Computed values

Formula; Space group; System; Method; Remark; Result; lab value
FeCo4Zn2Sn; P4/mmm; -; LDA; -; bulk modulus 211 GPa; -
scandium aluminate (ScAlO3); P6_3/mmc; -; r²SCAN; -; hole mass (harmonic mean over directions) 0.921 m_e; -
ordered Sn0.5Ge0.25Si0.25P; I-4; -; HSE12s; -; calculated band gap 0.00 eV; -
hcp Cd; P63/mmc; -; PBEsol; doubtful: it relaxed to a cell whose proportions differ from the given one's by over 8%; lowest optical phonon at the zone centre (negative if imaginary) 41.55 cm⁻¹; -
Ni4AgSn2Sb; I4/mmm; -; PBEsol+DMFT; -; calculated band gap 0.00 eV; -
BaYPd4; F-43m; -; MS2; -; density of states within about 0.2 eV of the Fermi level 0.645 states/eV per atom; -
chalcostibite CuSbS2; Pnma; -; rev-vdW-DF2; -; median energy of the optical transitions 2.758 eV; -
NpNi2; R-3m; [0001] axis strained uniaxially by +0.5%; PET-OMat-S (machine-learned potential); -; volume 14.4 Å³/atom; unstrained NpNi2 (Fd-3m): volume = 14.90 Å³/atom (diffraction)
TiNi4Pt; F-43m; under 10 GPa; WC; -; volume 11.4 Å³/atom; -
chalcopyrite copper gallium telluride; -; [100] axis strained uniaxially by +1.5%; PBEsol; -; mean electron effective mass 0.04 m_e; -
V7Rh6; R-3m; -; SevenNet-0 (machine-learned potential); -; "elastic constant C44 37.24 GPa; Poisson's ratio (Hill average) 0.371; longitudinal speed of sound in a polycrystal 6.069 km/s; transverse speed of sound in a polycrystal 2.749 km/s; elastic Debye temperature 377.8 K"; -
Ta6AlGa; Amm2; -; r²SCAN; -; "lattice constant a 4.662 Å; lattice constant b 6.211 Å; lattice constant c 9.536 Å; density 14.22 g/cm³; mean distance to the nearest neighbour 2.775 Å"; -
V5ZnC2; Immm; -; PBEsol; -; volume 11.1 Å³/atom; -
C4H12F2CuN20; P4nc; -; rVV10; -; net magnetic moment 0.03 μB/atom; -
ordered Ba0.5Ca0.5Mg2Sb2; Cmme; -; HSE06; -; formation energy -0.76 eV/atom; -
Mg2Zn2SSe3; P-421m; -; B3PW91; -; "calculated smallest direct gap 3.372 eV; median energy of the optical transitions 7.329 eV"; -